According to LDA, a (100) slab of vanadium(IV) oxide(R) (6.8 Å thick) has a workfunction of 5.90 eV. In experiments on VO2 (P21/c), the work function is 4.81 eV.
According to PBE+D3(BJ), a two-dimensional (2D) nanosheet of 1T-hafnium(IV) sulfide (1L nanosheet) has a calculated smallest direct gap of 2.073 eV.
At the PBEsol level, monoclinic Ni3Al4 (001) (C2/m) (4.5 Å thick) shows an average nearest-neighbor distance of 2.377 Å, a geometric slab thickness excluding atomic radii of 2.860 Å and a smallest interatomic separation of 2.372 Å.
According to PBEsol, a neutral vacancy on the N sublattice in rhombohedral Ti2CN (R-3m) (28-atom cell, chemical potentials of the pure elements) has an E_form of 2.70 eV.
According to PBE, geikielite (magnesium titanium trioxide) (R-3) has a lattice constant a of 5.096 Å, a c of 14.03 Å, a density ρ of 3.793 g/cm3, an average nearest-neighbor distance of 1.911 Å and a Ti–neighbour distance averaged over the 3 closest atoms of 1.871 Å. In the lab, it shows a = 5.055, c = 13.894 Å (ilmenite-type rhombohedral, powder XRD) and a density of 3.84 g/cm³ (rhombohedral).
At the PBE level, the (11-20) surface of LaLuO3 (P3m1) (3.8 Å film) shows an ionisation energy of 4.57 eV.
According to HSE06@PBE, orthorhombic zinc germanium dinitride (100) (Pna2_1) (8.3 Å thick) has an ionisation energy of 6.42 eV.
At the optB88-vdW level, monoclinic Ti5NbN6 (100) (C2/m) (4.5 Å thick) (remark: doubtful: it includes the strain energy of another functional's geometry) shows a surface energy γ of 3.06 J/m^2.
At the rev-vdW-DF2 level, a two-dimensional (2D) nanosheet of monoclinic HfZrS3Se (Pm) (1L nanosheet) shows a calculated Eg of 0.83 eV.
According to PBE, rocksalt indium monophosphide (001) (5.5 Å thick) has an average nearest-neighbor distance of 2.685 Å, a geometric slab thickness excluding atomic radii of 3.051 Å and a smallest interatomic separation of 2.685 Å.
At the rVV10 level, a two-dimensional (2D) nanosheet of rhombohedral GeBi2Te4 (R3m) (2 monolayers) shows a cleaving energy of 0.50 J/m^2.
According to HSE06+D4, montroydite (mercury oxide) (Pnma) has a calculated largest Eg near the Fermi energy of 2.449 eV and a calculated energy gap between occupied and unoccupied states of 2.449 eV. When it is measured, the band gap is 2.2 eV (at an unstated temperature).